According to PBEsol, LaFeGe3 [I4mm] has a calculated band gap of 0.00 eV.
According to r²SCAN+D3(BJ), CH4N2Te [Pnma] (remark: doubtful) has a hole mass (harmonic mean over directions) of 2.016 m_e.
According to vdW-DF-cx, VZnHgGa [I4/mmm] (remark: doubtful: it includes the strain energy of another functional's geometry) has an energy relative to the Pmmm order of 2.576 meV/atom.
At the PBEsol level, rhombohedral As1 B2 P1 [R3m, no. 160] shows a hole mass (harmonic mean over directions) of 0.252 m_e.
According to CHGNet 0.3.0 (machine-learned potential), Ca2FePbO6 [I4/m] (remark: not the ground state; without LO-TO splitting) has a top optical phonon of 608 cm⁻¹.
At the TM level, Ba2Y2O5 [P4/mmm] shows a calculated smallest direct gap of 1.918 eV.
According to PBEsol, trigonal Li2 O3 Se1 Ta2 [P3m1, no. 156] (remark: doubtful) has a mean electronic relative permittivity of 9.487 and a long-wavelength refractive index (mean over directions) of 3.080.
At the r2SCAN level, hexagonal Sb2 Zn1 Zr6 [P-62m, no. 189] shows a lattice constant a of 7.700 Å, a lattice constant c of 3.851 Å, a density of 7.191 g/cm³, a mean distance to the nearest neighbour of 2.866 Å, a shortest distance from Zr to its first shell of neighbours of 2.688 Å and a longest distance from Zr to its first shell of neighbours of 3.327 Å.
At the HSE06 level, tetragonal silver aluminum selenide (AgAlSe2) [P42/m, no. 84] shows a calculated smallest direct gap of 3.708 eV, a shear modulus (Hill average) of 4.25 GPa, a Young's modulus (Hill average) of 10.43 GPa, an elastic constant C11 of 12.48 GPa, an elastic constant C12 of -2.24 GPa and an elastic constant C13 of 1.90 GPa. Experimentally, AgAlSe2 (I-42d) has a band gap of 2.55 eV.
At the HSE06+D3(BJ) level, triclinic C4H5N3O5 [P-1, no. 2] shows a mean electron mass of 4.26 electron masses.
According to rev-vdW-DF2, 4H-tin disulfide (uniaxially strained by +1% along [11-20]) has an onset of strong absorption (10 per μm) of 2.024 eV, a reflectance at 589 nm of 32.85 %, a refractive index at 589 nm of 3.595, an extinction coefficient at 589 nm of 0.549, a refractive index at 193 nm of 1.840 and an extinction coefficient at 193 nm of 2.796. In the lab, unstrained SnS2 (P-3m1) shows a refractive index of 2.16 (along c).
At the mBEEF level, ferroelectric potassium dihydrogen phosphate (remark: doubtful: it includes the strain energy of another functional's geometry) shows an energy of formation of -2.05 eV per atom. Experiment gives KH2PO4 (I-42d) a formation enthalpy of -1569 kJ/mol (298 K).
At the PBEsol level, monoclinic Ge1 O5 Sc2 [C2/c, no. 15] (remark: without LO-TO splitting) shows a top optical phonon of 823 cm⁻¹.
According to r2SCAN, MgTa2O6 [P42/mnm] (-1.5% uniaxial strain along [110]) has a volume of 11.3 Å³ per atom. In the lab, unstrained MgTa2O6 (P42/mnm) shows a volume of 11.38 Å³/atom (diffraction).
At the PBEsol+DMFT level, orthorhombic Ag1 O6 Pd1 Pt2 [Cmmm, no. 65] shows a largest lasting moment of a d shell in the paramagnet of 0.006 μB, a largest instantaneous moment of a d shell of 0.843 μB and a mass enhancement of the quasiparticles of 1.000.
At the PET-OMat-S (machine-learned potential) level, MgCdGe2As4 [P1] shows a volume of 26.0 Å³ per atom.
At the r²SCAN+rVV10 level, hexagonal Au1 Ba4 Ir2 Zn1 [P-6m2, no. 187] shows a volume of 37.0 Å³ per atom.
According to PBEsol, Pb3CdSSe3 [Imm2] (-1% uniaxial strain along [100]) has a mean electron mass of 0.17 electron masses.
According to r2SCAN, Zr3MnPd4 [P4/mmm] has an energy of formation of -0.55 eV per atom.
At the HSE06 level, orthorhombic Ca1 Se3 Sr2 [Cmcm, no. 63] (shear strain of +3.38% between the [001] and [010] directions) shows a mean distance to the nearest neighbour of 3.039 Å, a shortest distance from Se to its first shell of neighbours of 3.006 Å and a longest distance from Se to its first shell of neighbours of 3.173 Å.
According to MS0, tetragonal Co1 Ru4 Zr5 [P4/mmm, no. 123] (at 12 GPa) (remark: doubtful) has a density of states within about 0.2 eV of the Fermi level of 0.366 states/eV per atom.
At the r2SCAN level, tetragonal In1 La2 Ni4 Si3 [P-4m2, no. 115] (uniaxially strained by -3% along [100]) shows a density of states within about 0.2 eV of the Fermi level of 0.658 states/eV per atom, an energy relative to the unstrained cell of 6.325 meV/atom and a uniaxial stress, positive in tension of -3.606 GPa.
At the GW (G0W0 from r²SCAN) level, PdO2F2 [P-1] (at 1 GPa) shows a calculated band gap of 2.60 eV.
At the DD-r²SCANH level, greenockite (cadmium sulfide) (uniaxial ε_[1-100] = +1%, ε⊥ = 0) shows a calculated band gap of 2.51 eV. When unstrained CdS (P63mc) is measured, the band gap is 2.42 eV.
At the mBEEF level, monoclinic Fe1 Pt5 [C2/m, no. 12] (remark: doubtful: it includes the strain energy of another functional's geometry) shows an energy of formation of 0.08 eV per atom.
At the TM level, tetragonal Ca1 Fe1 Ir1 P2 [I-4m2, no. 119] shows a density of states within about 0.2 eV of the Fermi level of 0.355 states/eV per atom.
According to PBEsol, tetragonal Ga2 Ni1 Ru1 Zr8 [P422, no. 89] has a volume of 19.2 Å³ per atom.
At the PET-OMAD-S (machine-learned potential) level, orthorhombic Cu3 Ga2 Sn1 [Amm2, no. 38] shows a volume of 15.2 Å³ per atom.
At the HSE06 level, hexagonal lithium hydride (LiH) [P63/mmc, no. 194] shows a calculated smallest direct gap of 4.093 eV.
According to PET-OMAD-S (machine-learned potential), Sc2ZrPd [P4/mmm] has a volume of 20.0 Å³ per atom.
According to PET-OMat-S (machine-learned potential), cubic Cd1 Cu7 [Fm-3m, no. 225] (uniaxially strained by +0.75% along [001]) has a volume of 13.0 Å³ per atom.
According to r2SCAN, monoclinic Be1 Cu4 Ge2 Se6 Te2 Zn1 [Pm, no. 6] (-1.6% (001) biaxial strain) has a lattice constant a of 6.834 Å, a lattice constant b of 7.750 Å, a lattice constant c of 7.015 Å, a density of 5.710 g/cm³, a mean distance to the nearest neighbour of 2.376 Å and a shortest distance from Cu to its first shell of neighbours of 2.372 Å.